formula  space group  case  observed  functional  remark  result
InTaN<sub>2</sub> (indium tantalum nitride)  P4/nmm  -  -  r²SCAN  -  calculated density 8.80 g/cm3; energy relative to competing phases 347 meV/atom; cohesion energy 5.50 eV/atom; total DOS at the Fermi energy 0.25 per eV per atom
LiCdInO3  Imm2  -  -  HSE06  -  calculated bandgap energy 2.3 eV
RbYTi<sub>2</sub>O<sub>6</sub> (rubidium yttrium titanium oxide)  P4/mmm  -  -  r²SCAN  -  calculated density 4.09 g/cm3; energy relative to competing phases 6 meV/atom; cohesion energy 6.44 eV/atom
SrGa4  I4/mmm  -  -  r²SCAN  -  calculated density 5.81 g/cm3; cohesion energy 3.11 eV/atom; total DOS at the Fermi energy 0.185 per eV per atom
Ta<sub>3</sub>PdBi<sub>12</sub>O<sub>27</sub>F  P1  -  -  HSE06  -  mean atomic volume 15 Å3/atom
scheelite-type NbDyO<sub>4</sub>  -  -  NbDyO4 (monoclinic fergusonite, C2/c): band gap = 4.93 eV (powder, UV-vis diffuse reflectance)  HSE06  4f levels left out  calculated bandgap energy 5.5 eV
NaLa<sub>2</sub>Th<sub>2</sub>B (sodium lanthanum thorium boride)  P-3m1  -  -  r²SCAN  -  bulk modulus B<sub>0</sub> 24 GPa
Ti<sub>3</sub>HfSi<sub>4</sub>O<sub>16</sub>  P-4m2  -  -  r²SCAN  -  shear elastic modulus 110 GPa; Young's modulus 286 GPa
Rb<sub>2</sub>PtSe<sub>2</sub> (rubidium platinum selenide)  Immm  -  -  G0W0 with spin-orbit coupling  -  calculated bandgap energy 2.4 eV
NaCl-type MgTe(100) surface  -  -  -  r2SCAN+rVV10  -  γ<sub>surf</sub> 0.4 J m⁻²
NaSr<sub>2</sub>Ir<sub>6</sub>B<sub>6</sub> (sodium strontium iridium boride)  Fddd  neutral vacant Sr site  -  r²SCAN  -  change in net spin moment caused by a single vacancy 0.00 μ_B
AlCa<sub>2</sub>SrO<sub>4</sub>F  I4/mcm  -  -  an estimate of Ce³⁺'s light (PBEsol ΔSCF and a learned potential's force constants, scaled to measurement)  -  estimated Ce³⁺ 5d→4f emission energy 2.96 eV
Hf2CuC  P63/mmc  -  -  r²SCAN  -  net magnetization 0.0 Bohr magnetons per atom
KLa12Sn2MoO24  R-3  -  -  r²SCAN  -  bulk modulus B<sub>0</sub> 117 GPa
Mn-Fe-Ga compound MnFe<sub>4</sub>Ga  P-1  -  -  r²SCAN  -  E<sub>form</sub> 0.0 eV/atom
In<sub>2</sub>SiSe<sub>4</sub>  I222  -  -  DD-r2SCANH with spin-orbit coupling  -  DD-r2SCANH minimum direct gap minus fundamental gap 0.36 eV